TaNbS2 (P-31m) by PET-OMat-S (machine-learned potential) => mean atomic volume 15.5 A^3/atom
Sn2GeSi (Pmm2), -2.25% uniaxial strain along [010] by SevenNet-0 (machine-learned potential) => mean atomic volume 28.2 A^3/atom
CdHgZn2O4 (R3m, no. 160) by HSE06 => mean atomic volume 14.2 A^3/atom
Mg6Zr2NbPb3 (C2/m, no. 12) by r²SCAN => mean atomic volume 21.4 A^3/atom
CdZn3Se4 (P-43m) by r²SCAN-L => mean atomic volume 24.4 A^3/atom
Sr2Co2OSe2F2 (I4/mmm, no. 139), under 12 GPa by r²SCAN => mean atomic volume 13.9 A^3/atom
boron antimonide (P4_2/mnm, no. 136) by r²SCAN => mean atomic volume 19.1 A^3/atom
CdZn7O8 (P3m1) by GGA-PBEsol => mean atomic volume 12.2 A^3/atom
In4Cu4BiSb3 (P-43m, no. 215) by AM05 => mean atomic volume 22.0 A^3/atom
CaAuSi3 (I4mm, no. 107) by r²SCAN => mean atomic volume 18.5 A^3/atom
SrCu2 (Fd-3m, no. 227) by r²SCAN => mean atomic volume 19.3 A^3/atom
Cu2SnS3 (Imm2), -2% biaxial strain in the (001) plane by MACE-MPA-0 (machine-learned potential) => mean atomic volume 20.1 A^3/atom [lab value: unstrained Cu2SnS3 (Cc): volume 20.06 Å³/atom (293 K, diffraction)]
Al5BN6 (P31m, no. 157) by PET-OMat-S+D3(BJ) (machine-learned potential) => mean atomic volume 9.6 A^3/atom
Ag2Sb (Fm-3m, no. 225) by OFR2 => mean atomic volume 22.6 A^3/atom
Pt6GaSb (Fm-3m) by SG4 => mean atomic volume 15.5 A^3/atom
LaAg3Si2 (Cmmm, no. 65) by SOGGA => mean atomic volume 18.5 A^3/atom